Calculated properties

At the r2SCAN level, NbHf<sub>2</sub>CN<sub>2</sub> (P-3m1) shows a ΔE<sub>f</sub> of -1.42 eV per atom.
At the PBEsol level, MgZnTe2 (P3m1) shows a bulk elastic modulus of 42 GPa.
At the PBEsol level, Ir<sub>3</sub>Hf (Pm-3m) shows a bulk elastic modulus of 308 GPa. When Ir3Hf (Pm-3m) is measured, the bulk modulus is 279 GPa (powder, high-pressure X-ray diffraction).
According to r2SCAN, VNbTi<sub>2</sub>N<sub>4</sub> (Cmmm) has a calculated band gap of 0.00 eV.